With PET-MAD-S 1.6 (machine-learned potential), we obtain for CGeSi2 (space group Pmn2_1, No. 31) a cell volume per atom of 14.7 A^3/atom.
Calculations on HgTe (space group F-43m) with PBEsol+D3(BJ)-ATM yield a cell volume per atom of 33.4 A^3/atom. Experiment gives it a volume of 33.70 Å³/atom (diffraction).
Calculations on β-NaFeO2-type MgN2Si with PET-MAD-S 1.6 (machine-learned potential) yield a cell volume per atom of 10.6 A^3/atom.
Calculations on BNi2 (space group I4/mcm, No. 140) with SevenNet-l3i5 (machine-learned potential) yield a cell volume per atom of 8.8 A^3/atom. When BNi2 (I4/mcm) is measured, the volume is 8.82 Å³/atom (diffraction).
With MACE-MPA-0 (machine-learned potential), we obtain for α-GeTe (space group R3m, No. 160) a cell volume per atom of 28.6 A^3/atom. In the lab, GeTe (Fm-3m) shows a volume of 27.16 Å³/atom (diffraction).
Calculations on R8 Ge with PET-OMAD-S (machine-learned potential) yield a cell volume per atom of 20.4 A^3/atom. When Ge (Fd-3m) is measured, the volume is 22.64 Å³/atom (298 K, diffraction).
Calculations on C5HfNb2Ta2 (space group Imm2, No. 44) with PBE yield a cell volume per atom of 11.5 A^3/atom.
Calculations on Al8S3Se3Te2 (space group Cm, No. 8) with PET-OMAD-S+D3(BJ) (machine-learned potential) yield a cell volume per atom of 23.6 A^3/atom.
Calculations on Cu3Ni3Se5S (space group P3m1) with r²SCAN yield a cell volume per atom of 18.0 A^3/atom.
Calculations on AlInO3 (space group C2/m, No. 12) with PBEsol yield a cell volume per atom of 11.8 A^3/atom.
With PBEsol, we obtain for Hg5S3Se2 (space group R3m, No. 160) a cell volume per atom of 26.8 A^3/atom.
With GFN1-xTB (tight binding), we obtain for CSi12Sn3 (space group I-4m2, No. 119) a cell volume per atom of 21.6 A^3/atom.